DFT results

Calculations on TaNbO5 (P21/m) (at 8 GPa) with PBEsol yield a volume of 13 Å³ per atom. Calculations on Pb4SSe3 (P4/mmm) (-1.5% uniaxial strain along [001]) with PBE yield an energy relative to the unstrained cell of 2.697 meV/atom and a uniaxial stress, positive in tension of -1.955 GPa. With HSE06@PBE, we obtain for a free-standing 2D crystal of PdPtSe2S2 an ionization energy of 6.0 eV. With PBE+D3(BJ), we obtain for Ni3TeP3Cl3 (R3) (-0.8% uniaxial strain along [0001]) a mean transverse strain of 0.196 %. With r²SCAN, we obtain for Ag2Te (Cmce) a formation energy of -0.1 eV per atom. In experiments on Ag2Te (P21/c), the formation enthalpy is -37.3 kJ/mol. With MACE-MPA-0 (machine-learned potential), we obtain for HfV (P-6m2) a volume of 18 Å³ per atom. With LDA, we obtain for Heusler TiRu2Al (Fm-3m) a volume of 13 Å³ per atom. Calculations on MgCdZn2O4 (P3m1) with PBE yield a calculated band gap of 0.5 eV. With rigid-ion Morse (force field), we obtain for ZrGeSi2O8 (C2) a bulk modulus of 3 GPa. With PBE, we obtain for α-Na2MoO4 a lowest optical phonon at the zone centre (negative if imaginary) of 109.0 cm⁻¹, a mean electronic relative permittivity of 2.860, a long-wavelength refractive index (mean over directions) of 1.691 and a birefringence (extraordinary less ordinary index) of 0.000. When it is measured, the refractive index is 1.714 (powder, at 589 nm, grain immersion). With LDA, we obtain for CdCrTe2 (R3m) a density of states within about 0.2 eV of the Fermi level of 0.479 states/eV per atom, a mean Fermi velocity of 3.709 10⁵ m/s, a spin polarisation near the Fermi level of 100 % and a largest spin moment on one atom of 3.741 μB. With revTPSS, we obtain for HfS2 (P63/mmc) (remark: doubtful: it includes the strain energy of another functional's geometry) an energy relative to the octahedral (1T) structure of 214.2 meV/atom.